DFT results

DFT-HSE06 predicts that Sn(PO4)F (Pnma) has a computed VBM–CBM gap of 5.0 eV. DFT-HSE06 gives K2Th2S5 (Cmce) a computed VBM–CBM gap of 2.0 eV. DFT-HSE06 predicts that orthorhombic CsNdHgSe₃ (No. 63) (remark: 4f levels left out) has a computed VBM–CBM gap of 2.3 eV. In the lab, Th3N4 (R-3m) shows a band gap of 1.7 eV. HSE06+D3 predicts that rhombohedral trithorium tetranitride (No. 166) has a computed VBM–CBM gap of 2.3 eV.